## Tl₂NaRhF₆ (space group #225)
PBEsol results
remark: without LO-TO splitting
maximum zone-center phonon frequency (no LO-TO splitting): 537 cm^-1

## wurtzite ZnTe, (0001)-plane biaxial strain: -2.4%
PBEsol results
remark: without LO-TO splitting
maximum zone-center phonon frequency (no LO-TO splitting): 194 cm^-1
expt.: unstrained ZnTe (zinc blende, F-43m): highest zone-centre phonon 177 cm⁻¹ (single crystal, 300 K, off-resonance Raman)

## fluorite CdF2 (space group Fm-3m), at 9 GPa
PBEsol results
remark: without LO-TO splitting
maximum zone-center phonon frequency (no LO-TO splitting): 345 cm^-1
expt.: CdF2 (Fm-3m) at ambient pressure: highest zone-centre phonon 315 cm⁻¹ (300 K, Raman scattering)

## TiWCo₆ (space group #187)
EAM (force field) results
remark: without LO-TO splitting
maximum zone-center phonon frequency (no LO-TO splitting): 320 cm^-1

## alpha-CsCl (space group Pm-3m)
PBEsol results
remark: without LO-TO splitting
maximum zone-center phonon frequency (no LO-TO splitting): 94 cm^-1
expt.: CsCl (Pm-3m): highest zone-centre phonon 101 cm⁻¹ (film, far-infrared transmission)

## delta′-NbN (space group #194), (0001)-plane biaxial strain: -2%
PBEsol results
remark: without LO-TO splitting
maximum zone-center phonon frequency (no LO-TO splitting): 683 cm^-1

## antiperovskite Ti₃InN
PBEsol results
remark: without LO-TO splitting
maximum zone-center phonon frequency (no LO-TO splitting): 603 cm^-1

## LaAgPb2 (space group P4/nmm)
optB88-vdW results
remark: without LO-TO splitting
maximum zone-center phonon frequency (no LO-TO splitting): 120 cm^-1

## BeAu (space group #221)
PBEsol results
remark: without LO-TO splitting
maximum zone-center phonon frequency (no LO-TO splitting): 283 cm^-1

## MgO
PBEsol results
remark: without LO-TO splitting
maximum zone-center phonon frequency (no LO-TO splitting): 386 cm^-1
expt.: highest zone-centre phonon 401 cm⁻¹ (rocksalt, powder, IR absorption)

## ordered In₀.₅Ga₀.₅P₀.₅Sb₀.₅ (space group #99)
PBEsol results
remark: without LO-TO splitting
maximum zone-center phonon frequency (no LO-TO splitting): 287 cm^-1

## cadmoselite (CdSe)
PBEsol results
remark: without LO-TO splitting
maximum zone-center phonon frequency (no LO-TO splitting): 184 cm^-1

## NiIr3 (space group P4/mmm)
PBEsol results
remark: without LO-TO splitting
maximum zone-center phonon frequency (no LO-TO splitting): 253 cm^-1

## TiMo3 (space group P2/m)
EAM (force field) results
remark: without LO-TO splitting
maximum zone-center phonon frequency (no LO-TO splitting): 298 cm^-1

## InAuPdSn (space group #156)
PBEsol results
remark: without LO-TO splitting
maximum zone-center phonon frequency (no LO-TO splitting): 200 cm^-1

## B2 YRh (space group #221)
optB88-vdW results
remark: without LO-TO splitting
maximum zone-center phonon frequency (no LO-TO splitting): 141 cm^-1